Ba2Cu2HfSe5 (C2/m) / WC (remark: doubtful: it includes the strain energy of another functional's geometry) / energy of formation -1.35 eV/atom
SrAlO3 (Pm-3m) / PBEsol / lowest optical phonon at the zone centre (negative if imaginary) 194.8 cm⁻¹
Si2CN4 (Aea2), +1.5% shear strain between [001] and [100] / r²SCAN+D3(BJ)-ATM / energy relative to the unstrained cell 0.820 meV/atom / shear stress 1.337 GPa
B2PSb (I-42d) / PET-OMAD-S (machine-learned potential) / shear modulus (Hill average) 93.84 GPa / Young's modulus (Hill average) 228.5 GPa / elastic constant C11 241.4 GPa / elastic constant C12 76.69 GPa / elastic constant C13 90.07 GPa / elastic constant C33 216.5 GPa
Rb2AcYS4 (P2/m) / PBEsol+SOC (remark: doubtful: it includes the strain energy of another functional's geometry) / energy of formation -1.86 eV/atom
NiAs-type NbS, +2% uniaxial deformation along [1-100] / PBEsol / calculated band gap 0.00 eV
GaNbO4 (F-43m), on the lattice of AlNbO4 / SCAN+rVV10 / calculated smallest direct gap 5.534 eV
ordered Zr0.5Ti0.5N (P-3m1) / r2SCAN / phonon-limited resistivity at 300 K 23.3 μΩ cm
NbNiGe (I4/mmm) / r2SCAN / resistivity times mean free path, ρλ (along c) 11.38 10⁻¹⁶ Ω m² / energy relative to the P4/nmm structure 3.56 meV/atom
PtRhAl2 (I4/mmm) / PET-OMat-S (machine-learned potential) / elastic constant C44 86.70 GPa / Poisson's ratio (Hill average) 0.316 / longitudinal speed of sound in a polycrystal 5.324 km/s / transverse speed of sound in a polycrystal 2.761 km/s / elastic Debye temperature 380.9 K
cubic BAs (F-43m), +1% uniaxial strain along [001] / GW (G₀W₀@PBEsol) / calculated band gap 1.72 eV; vs experiment: unstrained BAs (zincblende, F-43m): band gap = 1.83 eV (single crystal, UV-Vis transmission)
FrBiBr6 (R-3) / PBEsol / volume 35.2 Å³/atom
NiSn (P63/mmc), -0.75% uniaxial deformation along [0001] / PET-MAD-S 1.6 (machine-learned potential) / lowest optical phonon at the zone centre (negative if imaginary) 135.6 cm⁻¹
Mo3Ir (Pm-3n), +1% uniaxial strain along [111] / PET-OMat-S (machine-learned potential) / lowest optical phonon at the zone centre (negative if imaginary) 92.22 cm⁻¹
Ir4Sb4TeSe3 (R3) / mBEEF / hole mass (harmonic mean over directions) 0.339 m_e
CdSiF6 (R-3) / SG4 / elastic constant C13 18.27 GPa / elastic constant C33 60.67 GPa / elastic constant C44 35.79 GPa / Poisson's ratio (Hill average) 0.114 / longitudinal speed of sound in a polycrystal 3.441 km/s / transverse speed of sound in a polycrystal 2.272 km/s